formula  space group  system  measured  method  remark  result
MgAg2GeS4  No. 82  (100) facet, 11.3 Å film  -  HSE06  -  surface energy σ 0.55 J/m²
Pd5Cu2Sb  No. 139  (100) facet, 8.1 Å film  -  PBEsol  -  calculated Eg 0.00 eV
NbRh8  I4/mmm  (001) surface, 5.7 Å film  -  r2SCAN  -  surface energy σ 2.74 J/m²
TiPd2  -  (001) film, about 9 Å thick  -  PBEsol  -  work function Φ 4.77 eV
Mg3La3Ir2Au  P-62m  (10-10) surface, 19.6 Å film  -  PET-OMAD-S (machine-learned potential)  -  surface energy σ 0.97 J/m²
HfZrAg  No. 107  (110) facet, 11.3 Å film  -  HSE06  -  electronic density of states near the Fermi level (within about 0.2 eV) 0.875 states/eV per atom
YInO3  P63cm  C substituting for O (site 3 of 4), 1 in 18  -  WC  -  total spin moment ms of the cell 2 Bohr magnetons; largest local spin magnetic moment μ_spin 1.262 Bohr magnetons
CaSO  No. 44  -  -  HISS  doubtful: the cell and its end members may not have kept one structure  ΔE_mix vs. Immm CaO2 and Immm CaS2 -89.58 meV per atom
ordered PbS0.5Se0.5  No. 141  (110) facet, 4.2 Å film  -  HSE06  -  ionization potential (IP) 5.18 eV
CsH  P63/mmc  neutral H vacancy, 36-atom cell, Cs-rich  -  SevenNet-l3i5 (machine-learned potential)  -  defect formation enthalpy ΔHf 0.02 eV
Ni2B  No. 140  In on the B site (In(B)), 1 in 8  -  HSE06  -  ΔE_sub 3.50 eV
Ca5SbP2  Fmmm  Bi substituting for P, 1 in 8  -  LDA  -  electronic density of states near the Fermi level (within about 0.4 eV) 0.294 states/eV per atom
LaY3Lu2N6  No. 5  -  -  PBEsol  doubtful: the cell and its end members may not have kept one structure  ΔE_mix vs. C2/m LaY5N6 and C2/m LaLu5N6 6.091 meV per atom
NbIr2  No. 141  (001) facet, 6.0 Å film  -  LDA  doubtful: it includes the strain energy of another functional's geometry  surface energy σ 3.36 J/m²
Ga8Te3Se4S  No. 1  As on the Te site (As(Te)) (site 1 of 3), 1 in 6  -  HSE06+D3(BJ)  doubtful: it includes the strain energy of another functional's geometry  ΔE_sub 1.08 eV
LaAgSb  No. 194  Bi on the Sb site (Bi(Sb)), 1 in 12  -  HSE06  doubtful: it includes the strain energy of another functional's geometry  ΔE_sub 0.48 eV
Sb6S4Te5  No. 8  two-dimensional crystal, 1 layer  -  r2SCAN+D3(BJ)  -  hole effective mass (harmonic mean over directions) 0.486 mₑ
Y3Zn9Al2  C2/m  Ge substituting for Al, 1 in 4  -  HSE12s  -  electronic density of states near the Fermi level (within about 0.4 eV) 0.376 states/eV per atom
Ni3Cu2Al5  No. 65  (100) facet, 6.1 Å film  -  PET-OMat-S (machine-learned potential)  -  surface energy σ 1.30 J/m²
V2PdAgS4  No. 164  neutral antisite vanadium on the Ag sublattice, 32-atom cell  -  PBEsol  -  electronic density of states near the Fermi level (within about 0.4 eV) 0.508 states/eV per atom; spin polarization near EF 17.88 %; total spin moment ms of the cell 3.512 Bohr magnetons; largest local spin magnetic moment μ_spin 2.566 Bohr magnetons
Ir8Cu  I4/mmm  (110) surface, 11.4 Å film  -  PET-OMAD-S (machine-learned potential)  -  surface energy σ 3.05 J/m²
monoclinic LaVO4  -  Hf on the vanadium site (Hf(V)), 1 in 4  undoped LaVO4 (monoclinic monazite, P21/c): band gap 3.4 eV (powder, 300 K, diffuse reflectance)  HSE06  -  calculated width of the largest electronic gap close to EF 2.583 eV; calculated HOMO-LUMO gap 2.234 eV; total spin moment ms of the cell 1 Bohr magnetons; largest local spin magnetic moment μ_spin 0.768 Bohr magnetons
AgMnO4  P21/c  (010) surface, 4.2 Å film  -  HSE06  -  surface energy σ 0.09 J/m²
Ba2Ag  P-3m1  -  -  TM  doubtful  average electron speed at the Fermi level 3.027 10⁵ m/s
CaSn4Se6  Cmm2  -  -  PET-OMat-S (machine-learned potential)  -  enthalpy of formation -0.63 eV per atom
Cu2AlInS4  No. 5  -  -  B3PW91  -  median ħω of optical transitions 7.239 eV
BaSrBi4S12  C2/m  -  -  r2SCAN+SOC  doubtful: it includes the strain energy of another functional's geometry  enthalpy of formation -0.35 eV per atom
SrMg2Rh2  No. 139  Ca on the Mg site (Ca(Mg)), 10% Ca  -  TM  -  electronic density of states near the Fermi level (within about 0.4 eV) 0.595 states/eV per atom
Sc3Cu7Zn2  R-3m  Ag substituting for Cu (7-fold site), 14.3% Ag  -  WC  -  electronic density of states near the Fermi level (within about 0.4 eV) 0.709 states/eV per atom
Sr5Ca  No. 59  (010) facet, 6.2 Å film  -  PBEsol  -  surface energy σ 0.47 J/m²
LiScTi2O6  R3  neutral Li-on-Sc antisite, 40-atom cell  -  DSH  -  calculated width of the largest electronic gap close to EF 2.942 eV; calculated HOMO-LUMO gap 1.890 eV; total spin moment ms of the cell 2 Bohr magnetons; largest local spin magnetic moment μ_spin 0.624 Bohr magnetons
keatite (SiO2)  P43212  Ga substituting for Si (site 1 of 2), 1 in 12  undoped SiO2 (amorphous): band gap 8.9 eV (approximate)  HSEsol  -  calculated width of the largest electronic gap close to EF 6.424 eV; total spin moment ms of the cell 1 Bohr magnetons; largest local spin magnetic moment μ_spin 0.161 Bohr magnetons